First-principles data

| Crystal | Space group | System | Functional | Remark | Result | measured |
|---|---|---|---|---|---|---|
| Ti3Hf2C2N3 | Cm, No. 8 | - | DFT (PBE) | - | density of states within about 0.2 eV of the Fermi energy 0.309 states/eV per atom | - |
| TaWO4 | P-6m2 | +1.5% biaxial strain in the (0001) plane, other dimensions held | rVV10 | - | density of states within about 0.2 eV of the Fermi energy 0.498 states/eV per atom; mean in-plane stress σ_∥ (positive = tensile) 8.589 GPa | - |
| GeTaVS6 | - | freestanding sheet, +6% uniaxial strain in its plane, at right angles to a shortest lattice vector | DFT (PBEsol) | doubtful: the gap is so narrow that the bands may be crossed or inverted | calculated band gap 0.12 eV | - |
| PdPtNi2 | R-3m | - | PET-OMat-S (machine-learned potential) | - | cell volume per atom 13.4 Å³/atom | - |
| NaLiNb2O6 | R3, No. 146 | -2.4% uniaxial strain along [0001] | HSE06@PBE | - | calculated band gap 5.19 eV | - |
| Mn2CoNi | Pmmm, No. 47 | - | DFT (LDA) | not the ground state | calculated band gap 0.00 eV | - |
| W4MoN5 | P-6m2 | +3% uniaxial strain along [0001] | r2SCAN+rVV10 | - | density of states within about 0.2 eV of the Fermi energy 0.550 states/eV per atom | - |
| MgZnSSe | P3m1, No. 156 | - | DFT (r2SCAN) | without LO-TO splitting | highest Γ-point phonon frequency 350 cm-1 | - |
| HfPtSSe3 | - | freestanding sheet, +2% biaxial strain in its plane | DFT (PBEsol) | - | calculated smallest direct gap 1.083 eV | - |
| MgScAlO4 | R3m, No. 160 | -0.8% uniaxial strain along [11-20] | DFT (PBEsol) | - | calculated smallest direct gap 4.312 eV | - |
| MgB2TiO6 | R-3, No. 148 | +1.6% biaxial strain in the (11-20) plane | DFT (PBE) | - | unit cell dimension c 15.01 angstrom; density 3.279 g/cm3; average nearest-neighbor distance 1.525 angstrom; minimum first-shell distance around O 1.387 angstrom; longest O–neighbour distance in the first coordination sphere 1.391 angstrom; lattice strain perpendicular to the (11-20) planes -0.776 % | - |
| CaHfAl5Sb5 | Cm, No. 8 | +1% biaxial strain in the (010) plane, other dimensions held | DFT (PBE) | - | density of states within about 0.4 eV of the Fermi energy 0.426 states/eV per atom | - |
| AlBN2 | P3m1, No. 156 | -2% biaxial strain in the (0001) plane | DFT (PBEsol) | - | harmonic mean of the directional hole effective masses 0.862 m₀; total energy per atom referenced to zero strain 12.28 meV per atom; mean in-plane stress σ_∥ (positive = tensile) -12.19 GPa | - |
| Mg6AuSb | Amm2, No. 38 | - | DFT (PBEsol) | doubtful | density of states within about 0.2 eV of the Fermi energy 0.349 states/eV per atom | - |
| V3Co2NiSi3 | P3m1, No. 156 | - | DFT (r2SCAN) | - | density of states within about 0.2 eV of the Fermi energy 0.344 states/eV per atom; spin polarization near the Fermi level 86.61 %; largest local magnetic moment (spin contribution) 0.950 μ_B | - |
| HfZrSi2O8 | Pm, No. 6 | - | DFT (r2SCAN) | - | cell volume per atom 10.7 Å³/atom | - |
| WMoCuAl5 | P4/mmm, No. 123 | +3% biaxial strain in the (110) plane, other dimensions held | DFT (PBE) | - | average nearest-neighbor distance 2.672 angstrom; minimum first-shell distance around W 2.672 angstrom; longest W–neighbour distance in the first coordination sphere 2.787 angstrom | - |
| ordered Sc0.5Al0.5N | P3m1, No. 156 | - | DFT (PBEsol) | without LO-TO splitting | highest Γ-point phonon frequency 662 cm-1 | - |
| Ge2BiSbTe5 | Cm, No. 8 | +1.6% biaxial strain in the (001) plane | DFT (PBEsol) | - | total energy per atom referenced to zero strain 4.398 meV per atom; mean in-plane stress σ_∥ (positive = tensile) 1.459 GPa | - |
| 3R-MoSe2 | R3m | +2% biaxial strain in the (0001) plane | DFT (LDA) | - | cell volume per atom 19.8 Å³/atom | - |
| CdI2-type PtSe2 | - | -1.2% biaxial strain in the (0001) plane | r2SCAN+rVV10 | doubtful: it relaxed to a cell whose proportions differ from the given one's by over 8% | cell volume per atom 21.5 Å³/atom | unstrained PtSe2 (P-3m1): volume = 20.18 Å³/atom (diffraction) |
| ordered TaSi0.5Ge0.5 | Pmmm, No. 47 | - | DFT (PBEsol) | - | density 12.06 g/cm3; average nearest-neighbor distance 2.603 angstrom; unit-cell parameter a 3.526 angstrom; cell parameter along the b axis 3.829 angstrom; unit cell dimension c 4.717 angstrom; average distance from the Ta site to its 12 nearest neighbors 2.862 angstrom | - |
| LiMg2Pt | Fm-3m, No. 225 | +2% biaxial strain in the (111) plane, other dimensions held | PET-OMAD-S (machine-learned potential) | - | total energy per atom referenced to zero strain 6.802 meV per atom; mean in-plane stress σ_∥ (positive = tensile) 3.252 GPa | - |
| MgInAlO4 | R3m, No. 160 | - | DFT (r2SCAN) | - | harmonic mean of the directional hole effective masses 2.588 m₀ | - |
| ordered AlP0.25Sb0.75 | Pmm2, No. 25 | +2% biaxial strain in the (001) plane | DFT (PBEsol) | - | total energy per atom referenced to zero strain 5.595 meV per atom; mean in-plane stress σ_∥ (positive = tensile) 1.655 GPa | - |
| erlichmanite (OsS2) | - | - | DFT (PBE) | - | longitudinal sound velocity v_l (polycrystalline) 6.396 km/s; polycrystalline shear wave velocity 3.866 km/s; Debye temperature from elastic constants 514.5 K | - |
| LaYAl2O6 | Imm2, No. 44 | - | AM05 | - | CBM effective mass 0.80 m₀ | - |
| SrZrN2 | R-3m, No. 166 | -1.6% biaxial strain in the (0001) plane | PET-MAD-S 1.6 (machine-learned potential) | without LO-TO splitting | highest Γ-point phonon frequency 618 cm-1 | - |
| ordered Ge0.5Si0.5O2 | I-4, No. 82 | -2% biaxial strain in the (001) plane | DFT (PBEsol) | doubtful | average nearest-neighbor distance 1.661 angstrom | - |
| WSe3 | P6/mmm, No. 191 | - | GFN1-xTB (tight binding) | - | density of states within about 0.4 eV of the Fermi energy 0.521 states/eV per atom; structural energy difference relative to the P4/ncc form 293.4 meV per atom | - |
| Ge3C | P-4m2, No. 115 | - | PET-OMAD-S (machine-learned potential) | without LO-TO splitting | highest Γ-point phonon frequency 582 cm-1 | - |
| MgAgCu | Imma, No. 74 | - | EAM (force field) | - | K_0 82 GPa | - |